Simulation summary

With DFT (r2SCAN), we obtain for Al2PAs (space group P-4m2, No. 115) (+1% (001) biaxial strain) a volume per atom of 21.9 Å^3/atom.
Calculations on hexagonal close-packed strontium with DFT (r2SCAN) yield a volume per atom of 57.1 Å^3/atom. As measured, Sr (Fm-3m) has a volume of 56.32 Å³/atom (diffraction).
Calculations on NbNaS2 (space group P6_3/mmc, No. 194) (-1% axial strain in the [0001] direction) with DFT (PBEsol) yield a volume per atom of 17.4 Å^3/atom. Experiment gives unstrained NbNaS2 (P63/mmc) a volume of 17.81 Å³/atom (diffraction).
Calculations on sodium indate (space group R-3m, No. 166) (+1.2% (0001) biaxial strain) with DFT (PBEsol) yield a volume per atom of 12.6 Å^3/atom.
With optB88-vdW, we obtain for Al4CuRu (space group I422, No. 97) a volume per atom of 15.8 Å^3/atom.
With PET-OMAD-S (machine-learned potential), we obtain for 2H-silicon (+1% (0001) biaxial strain) a volume per atom of 20.4 Å^3/atom. In the lab, unstrained Si (Fd-3m) shows a volume of 20.02 Å³/atom (diffraction).
With DFT (PBEsol), we obtain for In2AlAs3 (space group Imm2) a volume per atom of 26.3 Å^3/atom.
Calculations on molybdenum phosphide (space group P-6m2, No. 187) (+3% (10-10) biaxial strain) with DFT (r2SCAN) yield a volume per atom of 15.0 Å^3/atom. Experiment gives unstrained MoP (P-6m2) a volume of 14.35 Å³/atom (diffraction).
Calculations on calcite lutetium borate (space group R-3c, No. 167) with vdW-DF-cx yield a volume per atom of 11.3 Å^3/atom. In the lab, LuBO3 (R-3c) shows a volume of 11.31 Å³/atom (diffraction).
Calculations on Co2LaB2 (space group I4/mmm, No. 139) with DFT (PBEsol) yield a volume per atom of 12.8 Å^3/atom.
With DFT (PBEsol), we obtain for TiSiC2 (space group P-4m2) a volume per atom of 11.6 Å^3/atom.
Calculations on TaSiC2 (space group P3m1, No. 156) with DFT (PBEsol) yield a volume per atom of 12.2 Å^3/atom.